Calculated properties

| Crystal | Space group | System | Functional | Remark | Atomic volume [Å3/atom] | measured |
|---|---|---|---|---|---|---|
| Ti4CoCu3 | I4mm | +0.8% biaxial strain in the (001) plane | r2SCAN meta-GGA | - | 13.9 | - |
| FrKNaBi | P-3m1 | - | PET-MAD-S 1.6 (machine-learned potential) | - | 45.9 | - |
| Zn2Pb2As3P | C2 | - | GGA-PBEsol | - | 25.5 | - |
| Al2Y3 | P4/mmm | at a pressure of 6 GPa | r2SCAN meta-GGA | - | 23.3 | - |
| UNBr | P4/nmm | - | r²SCAN+D3(BJ) | - | 20.9 | volume = 20.61 Å³/atom (diffraction) |
| C2N2Se | Cmce | - | r²SCAN+D3(BJ) | - | 20.4 | C2N2Se (Pbca): volume = 18.94 Å³/atom (200 K, diffraction) |
| V2MoSe4Te2 | P-6m2 | - | r²SCAN+rVV10 | - | 23.0 | - |
| ZrSnS4 | P-4m2 | -3% [001] uniaxial strain | r2SCAN meta-GGA | - | 23.5 | - |
| NiZn7 | Fm-3m | - | GGA-PBEsol | - | 13.1 | - |
| Cs3FeSe4 | I4/mmm | - | r2SCAN meta-GGA | not the ground state; doubtful: the cell isn't fully relaxed | 40.6 | - |
| RbI | R3m | - | r²SCAN+D3(BJ)-ATM | - | 49.5 | RbI (Fm-3m): volume = 49.21 Å³/atom (diffraction) |
| LaRhIn4Si2 | P4/mmm | - | r2SCAN meta-GGA | - | 22.2 | - |